* zinc blende HfC [F4̄3m, No. 216]: GGA-PBEsol (remark: doubtful: the gap is so narrow that the bands may be inverted) mean electron effective mass 0.47 m_e
* fcc Zr: GGA-PBEsol volume 22.3 Å³/atom; vs expt.: Zr (Im-3m): volume 23.72 Å³/atom (diffraction)
* TiAgPt₂ [P6̄m2, No. 187]: GGA-PBEsol formation energy -0.43 eV/atom
* K₂PdBr₄ [P4/mmm, No. 123], uniaxial ε_[001] = +3%, ε_⊥ = 0: DFT-LDA (remark: doubtful) hole mass (harmonic mean over directions) 2.763 m_e
* AgLi [I41/amd]: GGA-PBEsol density of states within about 0.2 eV of the Fermi level 0.318 states/eV per atom, mean Fermi velocity 8.873 10⁵ m/s, shear modulus (Hill average) 20.58 GPa, Young's modulus (Hill average) 54.68 GPa, elastic constant C11 60.53 GPa, elastic constant C12 42.87 GPa
* w-BN [P6₃mc, No. 186], (112̄0) plane strained biaxially by +0.8%: GGA-PBEsol mean electron effective mass 0.41 m_e
* antifluorite Rb₂S: GGA-PBEsol (remark: without LO-TO splitting) highest zone-center phonon frequency 146 cm-1
* CdAs₂ [I4₁22, No. 98], external pressure of 1 GPa: GGA-PBEsol volume 24.1 Å³/atom
* K₄BeAs₂ [R3̄m, No. 166]: HSE06@PBE computed smallest direct gap 1.616 eV
* VNb₃N₄ [P6̄m2, No. 187], constrained to the VW₃N₄ lattice: GGA-PBEsol density of states within about 0.2 eV of the Fermi level 0.128 states/eV per atom
* antifluorite Li2Se [Fm-3m], +0.5% biaxial strain in the (001) plane: GGA-PBEsol (remark: doubtful) mean electron effective mass 0.37 m_e
* KMgAs [P4/nmm, No. 129]: PET-MAD-S 1.6 (machine-learned potential) mean lattice thermal conductivity at 300 K 4.117 W/(m K), lattice thermal conductivity across the c axis at 300 K 5.364 W/(m K), lattice thermal conductivity along the c axis at 300 K 1.624 W/(m K), mean lattice thermal conductivity at 300 K with a single isotope of each element 4.189 W/(m K)